Calculated properties

* LiAgO2 [#44]: DFT-r2SCAN volume per atom 12.3 Å³/atom
* Cs2Pd3S4 [#69]: DFT-r2SCAN ρ 4.87 g/cm3, energy above the lowest-energy combination of other phases -103 meV/atom, E_coh 3.73 eV per atom; vs experiment: Cs2Pd3S4 (C2/m): density 4.93 g/cm³ (pycnometry)
* MnO(OH) (manganese(III) oxide hydroxide) [#7]: DFT-r2SCAN maximum on-site magnetic moment 3.23 Bohr magnetons, magnetisation μ0M 0.00 T, E(lowest non-FM order) − E(FM) -15 meV per magnetic atom
* Ba2EuO2I2 [I4/mmm]: r²SCAN+rVV10 (remark: the magnetic order is undecided) maximum on-site magnetic moment 6.51 Bohr magnetons, magnetisation μ0M 0.42 T, absolute value of the spin polarization at EF 71 %, E(lowest non-FM order) − E(FM) 1 meV per magnetic atom
* CaV2O6 [C2/c]: r²SCAN+rVV10 enthalpy of formation -2.81 eV per atom; vs experiment: CaV2O6 (C2/m): formation enthalpy -2329 kJ/mol (298 K, Kubaschewski's thermochemical tables)
* CoNi3Ge3Sb [Pm]: DFT-r2SCAN ρ 8.35 g/cm3, energy above the lowest-energy combination of other phases 51 meV/atom, E_coh 4.28 eV per atom, density of states at the Fermi energy 0.37 per eV per atom
* SrRh3Sb2 [#191]: DFT-r2SCAN ρ 8.70 g/cm3, E_coh 4.49 eV per atom, density of states at the Fermi energy 0.535 per eV per atom
* OsSi2P4 [#36], start: r²SCAN: GW (G0W0 from r²SCAN) calculated electronic band gap 1.59 eV
* MgSnF6 (magnesium hexafluorostannate) [#148]: a learned potential, quasi-harmonic to first order, on a structure that the potential relaxed and DFT didn't MLIP-predicted CLTE at T = 300 K, averaged over the three axes 32.3 ppm/K, thermodynamic Grüneisen parameter at 300 K computed with a machine-learned interatomic potential 0.60, αV KT (300 K, ML potential) 1.48 MPa/K, a-axis CTE at 300 K (MLIP) 51.2 ppm/K, linear thermal expansion coefficient along the b axis at 300 K from a machine-learned potential 51.2 ppm/K, linear thermal expansion coefficient αc at 300 K calculated with a machine learning interatomic potential -5.4 ppm/K
* beta-zirconium chloronitride, start: r²SCAN: G0W0 from r²SCAN minimum direct gap from r²SCAN-based G₀W₀ 3.25 eV, minimum direct gap minus fundamental gap from G0W0 on top of r2SCAN 0.33 eV; vs experiment: smallest direct gap 3.4 eV (at an unstated temperature, by optical absorption)
* SrPd2Pb2 [C2/m]: DFT-r2SCAN enthalpy of formation -0.56 eV per atom
* NaNiF3 [Cmcm]: r²SCAN+U calculated minimum direct band gap 5.22 eV
* ScRh2Sb [#139]: DFT-r2SCAN volume per atom 16.4 Å³/atom
* Cu6GeTe2 [R-3m]: rev-vdW-DF2 calculated electronic band gap 0.00 eV
* Ni2F5 [#15]: r²SCAN+U ρ 4.52 g/cm3, energy above the lowest-energy combination of other phases 69 meV/atom
* CsPd2AuSe4 [#65]: HSEsol calculated electronic band gap 1.28 eV
* Rb6Fe2Ge5As7 [Cm]: DFT-r2SCAN enthalpy of formation -0.34 eV per atom
* Mn2Cr2VSe6 [R-3]: DFT-r2SCAN volume per atom 19.9 Å³/atom
* Eu2Ir2GaSn3 [#8]: DFT (LDA) volume per atom 20.9 Å³/atom
* NaZnAs [P4/nmm]: r²SCANh enthalpy of formation -0.56 eV per atom
* Cs2PtAs2 [#67]: DFT-r2SCAN ρ 5.51 g/cm3, energy above the lowest-energy combination of other phases 28 meV/atom, E_coh 3.19 eV per atom
* LiInGe [P63mc]: DFT-r2SCAN ρ 5.15 g/cm3, energy above the lowest-energy combination of other phases 53 meV/atom, E_coh 2.89 eV per atom, density of states at the Fermi energy 0.009 per eV per atom
* CrNb2O6 [#136]: DFT-PBE maximum on-site magnetic moment 2.32 Bohr magnetons, magnetisation μ0M 0.00 T, E(lowest non-FM order) − E(FM) -30 meV per magnetic atom
* Na4PtO4 [#12]: DFT-r2SCAN volume per atom 13.0 Å³/atom